{"compound": "CsRb3Sc4S8", "space_group": "R3m", "method": "r²SCAN", "mixing energy relative to CsScS2 and RbScS2 in the R3m structure [meV atom⁻¹]": 4.207}
{"compound": "Y3Zn", "space_group": "P4/mmm", "method": "HSE06", "DOS within ~0.4 eV of EF [states/eV per atom]": 0.975}
{"compound": "CoPtNi2", "space_group": "P4mm", "system": "(110) surface, 5.5 Å film", "method": "GGA-PBEsol", "DOS within ~0.2 eV of EF [states/eV per atom]": 1.491, "electron spin polarization in an energy window around EF [%]": -67.67, "largest on-site spin moment [μB]": 1.989}
{"compound": "calcium metagermanate perovskite", "space_group": "Pnma", "system": "(001) surface, 7.9 Å film", "method": "LDA", "electron affinity [eV]": 4.8}
{"compound": "SnGe4STe4", "space_group": "Cm", "method": "GGA-PBEsol", "hole effective mass (harmonic mean over directions) [m_e]": 0.056}
{"compound": "Y2Ru3CoSi4", "space_group": "P-4m2", "system": "neutral ruthenium vacancy (site 2 of 3), 30-atom cell", "method": "HSE06", "DOS within ~0.4 eV of EF [states/eV per atom]": 0.350}
{"compound": "SnPtO4", "space_group": "C2/m", "system": "sheet, 1 layer", "method": "r2SCAN+rVV10", "remark": "doubtful", "hole effective mass (harmonic mean over directions) [m_e]": 1.607}
{"compound": "TaTiMo2Al12", "space_group": "Fmmm", "system": "silicon replacing aluminum (next to 8 Al and 4 Mo), 1 in 24", "method": "r²SCAN", "DOS within ~0.4 eV of EF [states/eV per atom]": 0.337}
{"compound": "Sr3ZrFe2O9", "space_group": "P-3m1", "method": "r2SCAN-L", "DOS within ~0.4 eV of EF [states/eV per atom]": 0.216, "electron spin polarization in an energy window around EF [%]": -16.16, "largest on-site spin moment [μB]": 3.076}
{"compound": "AgHg2InS4", "space_group": "Cm", "system": "copper replacing mercury (site 1 of 2), 1 in 8", "method": "GGA-PBEsol", "substitutional energy [eV]": 0.1}
{"compound": "AcCN2F", "space_group": "P21/m", "system": "neutral interstitial carbon, 40-atom cell", "method": "TM", "remark": "doubtful: the run may have ended in a false, metastable or unconverged electronic or spin state", "net spin magnetic moment per cell [μB]": 0.000, "largest on-site spin moment [μB]": 0.017}
{"compound": "wolframite-type MgMoO4", "space_group": "P2/c", "system": "(001) surface, 7.3 Å film", "measured": "MgMoO4 (C2/m): optical gap = 4.97 eV (the energy at which the edge's Urbach tails converge, from 100 to 500 K, by optical absorption, on a single crystal)", "method": "HISS", "theoretical lowest direct bandgap [eV]": 4.839}
{"compound": "MgAg2Cu", "space_group": "I-4m2", "method": "GGA-PBEsol", "C13 [GPa]": 89.87, "C33 [GPa]": 132.9, "C44 [GPa]": 54.33, "VRH Poisson's ratio": 0.351}
{"compound": "Ta3Mo", "space_group": "Fm-3m", "system": "(110) surface, 6.9 Å film", "method": "HSE06", "theoretical bandgap energy [eV]": 0.0}
{"compound": "Ti6V2FePt3N3", "space_group": "C2/m", "method": "rMS-RPBEl", "remark": "doubtful: the average over energy may be far from the value at the Fermi level itself, and can even change the other way", "DOS within ~0.4 eV of EF [states/eV per atom]": 0.625}
{"compound": "Mg2AuGaSe4", "space_group": "I-42m", "method": "SG4", "remark": "doubtful: it includes the strain energy of another functional's geometry", "heat of formation [eV atom⁻¹]": -0.7}
{"compound": "UIr2Si2", "space_group": "P4/nmm", "system": "(100) surface, 4.1 Å film", "method": "rVV10", "remark": "not the ground state", "DOS within ~0.2 eV of EF [states/eV per atom]": 0.920, "electron spin polarization in an energy window around EF [%]": 52.40, "largest on-site spin moment [μB]": 1.703}
{"compound": "AgCuIn4", "space_group": "P4/mmm", "method": "r²SCAN", "unit-cell parameter a [Å]": 4.511, "length of lattice vector c [Å]": 6.598, "ρ [g/cm^3]": 7.802, "nearest-neighbor distance averaged over all atoms [Å]": 2.753, "average distance between Ag and its 8 nearest neighbours [Å]": 2.859}
{"compound": "KIrF6", "space_group": "R-3m", "method": "r²SCAN", "V/N [A^3/atom]": 15}
{"compound": "V5Mo7", "space_group": "C2/m", "system": "(100) surface, 6.5 Å film", "method": "r2SCAN+SOC", "remark": "doubtful: it includes the strain energy of another functional's geometry", "surface energy per unit area [J/m²]": 3.1}
{"compound": "CoTl2GeO6", "space_group": "R3", "system": "Sn substituting for Tl (site 2 of 2), 1 in 8", "method": "r²SCAN", "unit-cell parameter a [Å]": 5.394, "length of lattice vector c [Å]": 13.59, "mean distance between the dopant and its 3 nearest neighbours [Å]": 2.061, "relative change in volume per atom [%]": 0.381}
{"compound": "PtPdV6Si3Ge", "space_group": "Pm", "method": "PET-OMat-S (machine-learned potential)", "bulk elastic modulus [GPa]": 173}
{"compound": "BaSrSe2O8", "space_group": "R-3", "system": "N substituting for O (4-fold site), 12.5% N", "method": "r²SCAN", "unit-cell parameter a [Å]": 5.427, "length of lattice vector c [Å]": 22.89, "average distance from the dopant atom to the nearest neighboring atom [Å]": 1.748, "relative change in volume per atom [%]": 1.396}
{"compound": "Na2Nb2Se3S", "space_group": "P3m1", "method": "r²SCAN", "hole effective mass (harmonic mean over directions) [m_e]": 0.690}